{"formula": "trigonal Cd2SeTe", "sg": "P3m1", "case": "uniaxial strain ε = -1% along [1-100]", "xc": "AM05", "calculated band-gap energy [eV]": 0.19}
{"formula": "NaAlTe2", "sg": "I4/mcm", "xc": "HSE06@PBE", "calculated band-gap energy [eV]": 1.90}
{"formula": "orthorhombic Au2Cu2In3Sn", "sg": "Pmm2", "case": "(010) plane strained biaxially by -1%", "xc": "PBE", "calculated band-gap energy [eV]": 0.00}
{"formula": "TiO2-II", "sg": "Pbcn", "xc": "PBE", "calculated band-gap energy [eV]": 2.61, "experiment": "TiO2 (Pbcn): band gap 3.18 eV (powder, nanostructure, valence-loss EELS and UV-VIS diffuse reflectance)"}
{"formula": "CrOBr", "case": "sheet, in the CrOCl lattice", "xc": "HSE06", "calculated band-gap energy [eV]": 3.07}
{"formula": "open-framework Si (Si24)", "xc": "HSE06", "calculated band-gap energy [eV]": 1.09, "experiment": "band gap 1.29 eV (powder, optical absorption edge)"}
{"formula": "trigonal MgSiN2", "sg": "P3m1", "xc": "HSEsol", "calculated band-gap energy [eV]": 2.73, "experiment": "MgSiN2 (wurtzite-type superstructure, orthorhombic, Pna21): band gap 5.6 eV (powder, X-ray absorption and emission spectroscopy)"}
{"formula": "trigonal CdGe2SiTe5", "sg": "P3m1", "case": "(0001)-plane biaxial strain: -2.4%, cell clamped out of plane", "xc": "r²SCAN+rVV10", "calculated band-gap energy [eV]": 0.00}
{"formula": "hexagonal SnSiC2", "sg": "P6_3mc", "case": "uniaxial strain ε = -1.5% along [11-20]", "xc": "HSE06@PBE", "calculated band-gap energy [eV]": 2.33}
{"formula": "wurtzite-derived ZnSiN2", "xc": "PBE0@PBE", "calculated band-gap energy [eV]": 5.60}
{"formula": "columbite-type SnO2", "xc": "HSE06@PBE", "calculated band-gap energy [eV]": 3.00, "experiment": "SnO2 (Pbcn): band gap 3.74 eV (film, optical transmission)"}
{"formula": "rhombohedral CdZn2Sc2O6", "sg": "R3m", "xc": "HSE06", "calculated band-gap energy [eV]": 2.69}